DFT results

Experimentally, Pd3Fe (atomically ordered cubic (Cu3Au type), Pm-3m) has a bulk modulus of 183 GPa (high-pressure powder neutron diffraction). Pd₃Fe (space group Pm3̄m) (in the Ni₃Fe lattice) was studied in EAM (force field), where its compression modulus equals 501 GPa.

Mg₂TiSiO₆ (space group R3) (+3% axial strain along [0001] at fixed cross-section) was studied in DFT (r2SCAN) (remark: doubtful: it includes the strain energy of another functional's geometry), where its energy relative to the unstrained structure equals 16.98 meV per atom.

Within DFT (PBEsol), Rb₂Cu₂Cl₃Br₃ (space group Cm) (in the Cs₂Cu₂Cl₃Br₃ lattice) (remark: doubtful) is found to have a density of states within about 0.2 eV of the Fermi energy of 0.415 states/eV per atom and an electron spin polarization in an energy window around E_F of -33.65 %.

Zn₇SeSTe₅ (space group Cm) was studied in DFT (r2SCAN), where its mean distance between the zinc site and the 4 closest atoms equals 2.578 Å.

Within DFT-LDA, Ag₃In₄ (space group I4/mmm) is found to have a density of states within about 0.2 eV of the Fermi energy of 0.357 states/eV per atom.

Within PBE+D3, a sheet of As2Te3 (+1.6% biaxial strain in its plane) is found to have an energy relative to the unstrained structure of 3.112 meV per atom and an average in-plane stress σ_2D (+ tensile, − compressive) of 0.735 N/m.

A two-dimensional crystal of HfTiSe₂Te₂ (in the HfZrSe₂Te₂ lattice) was studied in DFT (PBE), where its average distance from each atom to its closest neighbor equals 2.691 Å, its distance between the outermost atomic planes equals 3.254 Å and its mean distance between the titanium site and the 6 closest atoms equals 2.722 Å.

NiCu₂Al (space group P2/m) was studied in DFT (PBEsol), where its shortest Cu nearest-neighbour distance equals 2.486 Å and its maximum first-shell Cu–neighbour separation r_max equals 2.706 Å.

Within hybrid DFT (HSE06), Y₂NClI₂ (space group P4̄m2) is found to have a calculated bandgap of 1.37 eV.

Within rev-vdW-DF2, Ge₂Ga₂S₅ (space group P3̄m1) is found to have a density of 4.258 g/cc, an average distance from each atom to its closest neighbor of 2.524 Å, a lattice parameter along the a axis of 3.659 Å, a unit cell dimension c of 14.97 Å and an avg. 1NN shell distance (S site) of 2.598 Å.

Within GW (G₀W₀@PBE), Al₃PAsSb (space group P3m1) (uniaxial strain ε = -1% along [112̄0]) is found to have a calculated minimum vertical band gap of 1.099 eV.

Within DFT (PBEsol), Th3P4-type trizirconium tetranitride (remark: without LO-TO splitting) is found to have a highest optical phonon frequency at Γ of 651 cm^-1.

Tl₉Sb₂AsS₉ (space group P3m1) (biaxially strained by +3% in the (112̄0) plane) was studied in DFT (PBE), where its conduction-band effective mass equals 0.66 m₀.

Experimentally, Ba2YNbO6 (Fm-3m) has a band gap of 3.8 eV (powder, diffuse reflectance). barium yttrium niobate (space group Fm3̄m) was studied in GW (G₀W₀@PBE), where its calculated bandgap equals 4.51 eV.

MoSnS2Te2 (space group Imm2) was studied in DFT (PBEsol), where its density of states within about 0.4 eV of the Fermi energy equals 0.520 states/eV per atom.

In the lab, Si (Ia-3) shows a volume of 18.26 Å³/atom (diffraction). Within DFT-LDA, BC8 elemental silicon is found to have a volume of 17.9 Å³/atom.